Simulation summary

## Cs2PdNiH6 (space group P-3m1)
OFR2 results
volume per atom: 16.1 Å³ per atom

## CrCs3O8 (space group I-42m)
r2SCAN results
volume per atom: 18.2 Å³ per atom

## HgAg2Br2I2 (space group P1)
r²SCAN-L results
volume per atom: 35.3 Å³ per atom

## GaInO3 (space group P6_1), under uniaxial strain of -3% in the [0001] direction
HSE06 results
volume per atom: 15.9 Å³ per atom
lab value: unstrained GaInO3 (P63/mmc): volume = 11.42 Å³/atom (diffraction)